{"compound": "Nb2O5", "space_group": "Pmmn", "system": "+2% uniaxial strain along [001]", "method": "DFT-PBEsol", "average volume per atom [Å³/atom]": 14.1, "measured": "unstrained Nb2O5 (C2/c): volume = 11.91 Å³/atom (diffraction)"}
{"compound": "ZnMg5O6", "space_group": "C2/m, No. 12", "system": "(010) biaxial strain, ε = -1.5%", "method": "SevenNet-l3i5 (machine-learned potential)", "average volume per atom [Å³/atom]": 9.5}
{"compound": "PtMo3", "space_group": "Pm-3m, No. 221", "method": "DFT (r2SCAN)", "average volume per atom [Å³/atom]": 15.4, "measured": "PtMo3 (Pm-3n): volume = 15.50 Å³/atom (diffraction)"}
{"compound": "NiCo2Fe2", "space_group": "C2/m, No. 12", "system": "at 10 GPa", "method": "SevenNet-0 (machine-learned potential)", "average volume per atom [Å³/atom]": 10.2}
{"compound": "lithium indium oxide", "space_group": "P6_3/mmc, No. 194", "system": "at 4 GPa", "method": "WC", "average volume per atom [Å³/atom]": 13.3}
{"compound": "PbGe2Te3", "space_group": "P-3m1, No. 164", "method": "DFT (r2SCAN)", "average volume per atom [Å³/atom]": 29.3}
{"compound": "zirconium silicon sulfide", "space_group": "P4/nmm, No. 129", "system": "(110) biaxial strain, ε = +1.6%", "method": "DFT (r2SCAN)", "average volume per atom [Å³/atom]": 17.5, "measured": "unstrained ZrSiS (P4/nmm): volume = 16.95 Å³/atom (diffraction)"}
{"compound": "cubic perovskite strontium stannate", "method": "DFT-PBEsol", "average volume per atom [Å³/atom]": 13.4, "measured": "SrSnO3 (Pnma): volume = 13.07 Å³/atom (diffraction)"}
{"compound": "GaAl2Bi3", "space_group": "P3m1", "method": "DFT-PBE", "average volume per atom [Å³/atom]": 33.3}
{"compound": "SnHfS4", "space_group": "Cmmm, No. 65", "system": "(001) biaxial strain, ε = -2.4%", "method": "DFT-PBE", "average volume per atom [Å³/atom]": 22.8}
{"compound": "Mn4NbBaO8", "space_group": "P4/m, No. 83", "method": "PBE+U", "average volume per atom [Å³/atom]": 13.0}
{"compound": "Fe3Co2", "space_group": "Fmmm", "system": "+2% biaxial strain in the (100) plane", "method": "MEAM (force field)", "average volume per atom [Å³/atom]": 11.6}
{"compound": "CsCl-type rhodium aluminide", "method": "DFT (r2SCAN)", "average volume per atom [Å³/atom]": 13.2}
{"compound": "NaBiO2", "space_group": "P4mm", "system": "at 5 GPa", "method": "PET-MAD-S 1.6+D3(BJ) (machine-learned potential)", "average volume per atom [Å³/atom]": 13.6, "measured": "NaBiO2 (C2/c) at ambient pressure: volume = 15.60 Å³/atom (diffraction)"}
{"compound": "ordered Ta0.5Nb0.5WAs4", "space_group": "Cm, No. 8", "system": "(100) biaxial strain, ε = -3%", "method": "PET-MAD-S 1.6 (machine-learned potential)", "average volume per atom [Å³/atom]": 17.0}
{"compound": "ordered Zr0.5Ti0.5Se2", "space_group": "Pmmn, No. 59", "method": "DFT (r2SCAN)", "average volume per atom [Å³/atom]": 26.7, "measured": "Zr0.5Ti0.5Se2 (P2/m): volume = 23.13 Å³/atom (diffraction)"}
{"compound": "BaPbSn2O6", "space_group": "P4/mmm", "system": "+1.6% uniaxial strain along [110]", "method": "DFT-PBEsol", "average volume per atom [Å³/atom]": 13.9}
{"compound": "Rb2K2PCl", "space_group": "R-3m", "method": "PET-OMat-S (machine-learned potential)", "average volume per atom [Å³/atom]": 43.4}
{"compound": "antimony", "space_group": "Pm-3m, No. 221", "method": "PBE+D4", "average volume per atom [Å³/atom]": 29.4, "measured": "volume = 31.55 Å³/atom (diffraction)"}
{"compound": "Bi2Mg2Sr", "space_group": "P-3m1, No. 164", "method": "r2SCAN+D3(BJ)", "average volume per atom [Å³/atom]": 31.6}
{"compound": "InBP2", "space_group": "P-4m2, No. 115", "method": "DFT (LDA)", "average volume per atom [Å³/atom]": 17.1}
{"compound": "Zn2CuO3", "space_group": "P6_3mc, No. 186", "method": "DFT-PBEsol", "average volume per atom [Å³/atom]": 11.7}
{"compound": "Al9CuAg2", "space_group": "P4/mmm, No. 123", "method": "EAM (force field)", "average volume per atom [Å³/atom]": 16.3}
{"compound": "WNbS4", "space_group": "P-6m2, No. 187", "system": "(0001) biaxial strain, ε = +1.5%", "method": "GFN1-xTB (tight binding)", "average volume per atom [Å³/atom]": 17.2}
{"compound": "Al8NiCuMo2", "space_group": "P4/mmm, No. 123", "system": "(100) biaxial strain, ε = -1.2%", "method": "DFT-PBEsol", "average volume per atom [Å³/atom]": 16.9}
{"compound": "Ti2PbSrO6", "space_group": "P4/mmm, No. 123", "system": "(001) biaxial strain, ε = +1%", "method": "DFT-PBE", "average volume per atom [Å³/atom]": 12.5}
{"compound": "manganese chloride", "space_group": "C2/m, No. 12", "method": "rVV10", "average volume per atom [Å³/atom]": 22.7}
{"compound": "Mo5WC6", "space_group": "Amm2, No. 38", "system": "-1.5% uniaxial strain parallel to [001]", "method": "DFT-PBEsol", "average volume per atom [Å³/atom]": 10.1}
{"compound": "tetrairon nitride", "space_group": "P-43m, No. 215", "method": "DFT-PBEsol", "average volume per atom [Å³/atom]": 10.5, "measured": "volume = 10.89 Å³/atom (diffraction)"}
{"compound": "Si6GeC5", "space_group": "P31m", "system": "+3% uniaxial strain along [11-20]", "method": "DFT (r2SCAN)", "average volume per atom [Å³/atom]": 12.0}
{"compound": "TaNbAs2", "space_group": "Pmm2", "method": "DFT-PBEsol", "average volume per atom [Å³/atom]": 17.1}
{"compound": "copper(II) oxide", "space_group": "P4_2/mmc, No. 131", "system": "at 8 GPa", "method": "RPBE", "average volume per atom [Å³/atom]": 11.0, "measured": "CuO (C2/c) at ambient pressure: volume = 10.13 Å³/atom (diffraction)"}